{"formula": "MnCo2Sn3", "sg": "No. 65", "xc": "r2SCAN meta-GGA", "K0 [GPa]": 98}
{"formula": "AgAuO2", "sg": "No. 14", "xc": "r2SCAN meta-GGA", "K0 [GPa]": 79}
{"formula": "KAs4O6(N3)", "sg": "P6/mmm", "xc": "r2SCAN meta-GGA", "K0 [GPa]": 40}
{"formula": "BaAg2GeTe4", "sg": "No. 23", "xc": "r2SCAN+rVV10", "K0 [GPa]": 30}
{"formula": "TiPN3", "sg": "C2/c", "case": "no spin", "xc": "r2SCAN meta-GGA", "K0 [GPa]": 215}
{"formula": "PbZnF6", "sg": "R-3", "xc": "r2SCAN meta-GGA", "K0 [GPa]": 26}
{"formula": "BaV10O15", "sg": "No. 64", "xc": "r2SCAN+U", "K0 [GPa]": 175}
{"formula": "Ti3CBi", "sg": "No. 63", "xc": "r2SCAN meta-GGA", "K0 [GPa]": 120}
{"formula": "CrB-type ScGa", "xc": "r2SCAN meta-GGA", "K0 [GPa]": 83}
{"formula": "ordered Mg0.5Hg0.5PbAs2", "sg": "No. 82", "xc": "r2SCAN+rVV10", "K0 [GPa]": 50}
{"formula": "VReOF5·4H2O", "sg": "No. 4", "xc": "r2SCAN+U+rVV10", "K0 [GPa]": 36}
{"formula": "Th3Bi2N2", "sg": "No. 139", "xc": "r2SCAN meta-GGA", "K0 [GPa]": 74}
{"formula": "manganese monogermanide", "sg": "No. 198", "measured": "bulk modulus = 106 GPa (cubic B20, powder, neutron diffraction under pressure)", "xc": "r2SCAN meta-GGA", "K0 [GPa]": 78}
{"formula": "pyrite-type magnesium ditelluride", "xc": "r2SCAN meta-GGA", "K0 [GPa]": 41}
{"formula": "NaTl2ScF6", "sg": "No. 225", "xc": "r2SCAN meta-GGA", "K0 [GPa]": 49}
{"formula": "Fe5GaGe2", "sg": "No. 139", "xc": "r2SCAN meta-GGA", "K0 [GPa]": 133}
{"formula": "tetragonal zircon BiVO4", "sg": "I41/amd", "measured": "BiVO4 (C2/c): bulk modulus = 150 GPa", "xc": "r2SCAN meta-GGA", "K0 [GPa]": 125}
{"formula": "Mn2Ga5", "sg": "P4/mbm", "xc": "r2SCAN meta-GGA", "K0 [GPa]": 85}
{"formula": "KC3O5N4H", "sg": "P21/c", "xc": "r2SCAN meta-GGA", "K0 [GPa]": 19}
{"formula": "rock-salt YBi", "sg": "Fm-3m", "xc": "r2SCAN+rVV10", "K0 [GPa]": 60}
{"formula": "MgRh8Sn2", "sg": "No. 71", "xc": "r2SCAN meta-GGA", "K0 [GPa]": 186}
{"formula": "LiCr2Mo3O12", "sg": "P21/c", "xc": "r2SCAN+U", "K0 [GPa]": 37}
{"formula": "Mn3SnGe2", "sg": "P6/mmm", "xc": "r2SCAN meta-GGA", "K0 [GPa]": 70}
{"formula": "YHfN2", "sg": "No. 166", "xc": "r2SCAN meta-GGA", "K0 [GPa]": 223}
{"formula": "dilithium hexafluoroiridate", "sg": "No. 162", "xc": "r2SCAN meta-GGA", "K0 [GPa]": 67}
{"formula": "Tl2SnF6", "sg": "No. 164", "xc": "r2SCAN+rVV10", "K0 [GPa]": 39}
{"formula": "Sr3B2N4", "sg": "No. 221", "xc": "r2SCAN meta-GGA", "K0 [GPa]": 77}
{"formula": "Cr4Al3", "sg": "I4/mmm", "xc": "r2SCAN meta-GGA", "K0 [GPa]": 99}
{"formula": "FeSi-type chromium monosilicide", "xc": "DFT (PBEsol)", "K0 [GPa]": 221}
{"formula": "NaFe2GeN", "sg": "Cmcm", "xc": "r2SCAN meta-GGA", "K0 [GPa]": 88}
{"formula": "L11 PtCu", "sg": "No. 166", "xc": "r2SCAN meta-GGA", "K0 [GPa]": 219}
{"formula": "V2SiC", "sg": "P63/mmc", "xc": "r2SCAN meta-GGA", "K0 [GPa]": 220}